Computed values

Q: What does B3LYP give for pyrite-type manganese diselenide [Pa3̄, no. 205]?
A: The volume is 24 Å³/atom.
As measured, MnSe2 (Pa-3) has a volume of 22.02 Å³/atom (diffraction).

Q: What does DFT-PBEsol give for KInS₂ [C2/c, no. 15]?
A: The calculated least direct gap is 2.12 eV.